Computed values

DFT (r2SCAN) predicts that Cs2AgMn3F12 (R-3m) has a maximum local spin moment of 3.790 μ_B.
Experimentally, FePd (CuAuI type, P4/mmm) has an ordered moment of 2.85 μB (for Fe). DFT (PBE) gives FePd (Pm-3m) (remark: not the ground state) a maximum local spin moment of 3.090 μ_B.
DFT (r2SCAN) gives Sr2Fe7F18 (P-1) a maximum local spin moment of 3.690 μ_B.
DFT (r2SCAN) predicts that Co₂Ta₂VO₈ (#15) has a maximum local spin moment of 2.650 μ_B.
AM05 predicts that CaMnSSe (#8) (uniaxially strained by +1.6% along [100], zero transverse strain) has a maximum local spin moment of 4.258 μ_B.
DFT (r2SCAN) predicts that KCr₁₁O₁₇ (#160) has a maximum local spin moment of 3.380 μ_B.
DFT (r2SCAN) gives Ba2Y2Mn4O11 (Cmmm) a maximum local spin moment of 3.720 μ_B.
DFT (r2SCAN) predicts that NaPVO₄ (#15) has a maximum local spin moment of 2.600 μ_B.
In the lab, unstrained InCrO3 (Pnma) shows an ordered moment of 2.5 μB (for Cr, 1.5 K, neutron powder diffraction). DFT (LDA) gives InCrO₃ (#33) (biaxially strained by +2.4% in the (100) plane) a maximum local spin moment of 2.395 μ_B.
DFT (r2SCAN) gives RhFeO3 (Pnma) a maximum local spin moment of 3.970 μ_B.
PBE+U gives NaBaV₂F₁₁ (#87) a maximum local spin moment of 1.030 μ_B.
Experiment gives unstrained La2Mn2O3Se2 (I4/mmm) an ordered moment of 4.15 μB (for Mn, at 6 K, by neutron powder diffraction). DFT (LDA) gives La₂Mn₂O₃Se₂ (#139) (ε_[100] = -3%, uniaxial) a maximum local spin moment of 4.458 μ_B.